Calculated properties

r2SCAN+rVV10 predicts that Ba₂H₃Cl (P3̄m1) has a D_calc of 4.30 g cm⁻³, an energy relative to competing phases of 2 meV/atom and a cohesive energy of 3.42 eV/atom. optB86b-vdW gives NbO₂Cl (P2₁/m) a D_calc of 4.15 g cm⁻³ and an energy relative to competing phases of 14 meV/atom. HSE predicts that RbNH2SO3 (Cm) has a calculated Eg (direct) of 6.76 eV. r2SCAN with spin-orbit coupling gives RaCd₂As₂ (I4/mmm) a r2SCAN spin splitting at the valence band maximum of 0.000 meV, a r2SCAN Rashba coefficient αR at the valence band maximum of 0.00 eV Å, a r2SCAN spin splitting at the conduction band minimum of 0.000 meV, a Rashba parameter at the conduction band minimum (r2SCAN) of 0.00 eV Å and a r2SCAN VBM valley splitting of 0.000 meV. Experiment gives LaScO3 (Pnma) a static permittivity of 30 (298 K). r²SCAN gives LaScO3 (R3c) a static dielectric constant of 53. r²SCAN gives tetragonal double perovskite Ba₂HoTaO₆(1 2 1) surface an E_surf of 1.4 J/m². r²SCAN predicts that Cs₂YCuBr₆ (Cm) has a volume of 35 Å3/atom. a fit to the RPA's screening (on r2SCAN's bands) predicts that Tl₂Hg₃S₄ (C2/c) has an inverse screening radius of 1.23 Å⁻¹. r²SCAN predicts that Mo₆ReRh (Pm3̄) has a calculated VBM–CBM gap of 0.0 eV. HSE gives CeCl₂F₆ (C2) a calculated VBM–CBM gap of 2.7 eV. r2SCAN+rVV10 predicts that PrTeBr (P4/nmm) has a volume of 30 Å3/atom. r2SCAN+rVV10 gives CaAlGe (P6̄m2) a volume of 23 Å3/atom. HSE predicts that Tl₃(HPO₃)(OH) (R3) has a calculated VBM–CBM gap of 3.2 eV. r²SCAN gives Pb₂OF₂ (P4₂/nmc) an incompressibility of 34 GPa. When Rb2PdC2 (P-3m1) is measured, the smallest direct gap is 2.77 eV (powder, diffuse reflectance). HSE gives Rb₂PdC₂ (P3̄m1) a calculated Eg (direct) of 2.44 eV. r2SCAN, from the Fermi surface gives Y₃Ni₄Ga₇ (Immm) an average plasma frequency ωp of 3.90 eV. r2SCAN+rVV10 predicts that Rb3PdC2F (P4/mmm) has a volume of 26 Å3/atom. r²SCAN predicts that Li₃Ta₂VO₉ (P3c1) has a r2SCAN-calculated ε_inf of 5.20. r2SCAN, for the best-conducting or the mean polarisation predicts that MgHg₂Cd₃Zn₂ (Amm2) (wavelength: 450, thickness: 10) has an Epl of the lowest plasmon mode (best-conducting or average polarization) of 8.50 eV. GGA-PBE predicts that CsCdSb (P213) has a volume of 42 Å3/atom. r2SCAN+D4 gives LiBiSeBr₂ (Cmc2₁) a magnetic moment per atom of 0.0 μB per atom. the Wannier-Mott model (on r2SCAN's masses and permittivity) predicts that Zn₃(BO₃)As (R3c) has an exciton Bohr radius (Wannier-Mott model) of 17.3 Å and a Wannier-Mott exciton binding energy of 0.063 eV. r²SCAN predicts that Nb2Sn (Cmcm) has a volume of 19 Å3/atom. r2SCAN+rVV10 gives BiIO₄ (C222₁) a D_calc of 7.30 g cm⁻³, an energy relative to competing phases of 54 meV/atom and a cohesive energy of 3.37 eV/atom. r²SCAN gives CsGeF3 (P21/m) a ΔEf of -2.6 eV/atom. r2SCAN+rVV10 predicts that PdTh₂Te₆ (C2/m) has a volume of 32 Å3/atom. r2SCAN+rVV10 predicts that Lu₂PBr₂ (P3̄m1) has a ΔEf of -1.9 eV/atom. GGA-PBEsol predicts that BaIr2P2 (I4/mmm) (wavelength: 633, thickness: 10) has a smallest eigenvalue of the plasma frequency tensor of 4.31 eV, a R(633 nm) of 44 %, a plasmonic figure of merit −ε′/ε″ at 633 nm of 0.00, a CIELAB L* of 68, a colour coordinate a* of 6 and a yellowness (b*) of 5. GGA-PBE gives Na₇Cd (Fm3̄m) a D_calc of 1.69 g cm⁻³, an energy relative to competing phases of 17 meV/atom, a cohesive energy of 1.05 eV/atom and a density of states at the Fermi energy of 0.56 per eV per atom. When NaCoO2 (R-3m) is measured, the thermal conductivity is 37 W/(m K) (in the basal plane, 300 K). Boltzmann equation in PET-MAD (on a structure that the potential relaxed and DFT didn't) gives O3-NaCoO₂ (R3̄m) (temperature: 300) an isotropic average of the lattice thermal conductivity κl at 300 K from MLP-based BTE calculations of 41.10 W/(m·K), a largest eigenvalue of the κl tensor at 300 K (MLIP + BTE) of 54.40 W/(m·K), a lowest directional lattice thermal conductivity at 300 K from the Boltzmann transport equation with a machine-learning interatomic potential of 14.4 W/(m·K), a κL,max/κL,min at 300 K (MLIP, BTE) of 3.79, a directionally averaged lattice thermal conductivity κL of the isotopically pure crystal at 300 K from the phonon BTE with an ML potential of 41.10 W/(m·K) and a mean ratio of phonon linewidth to phonon frequency at 300 K from the Boltzmann equation with MLIP force constants of 0.8 %. GW (G₀W₀@r2SCAN) predicts that GaMoO₄ (C2/m) (start: r²SCAN) has a calculated VBM–CBM gap of 1.9 eV. r2SCAN+rVV10 gives Ba₄PdHg₃ (Im3̄m) a volume of 33 Å3/atom.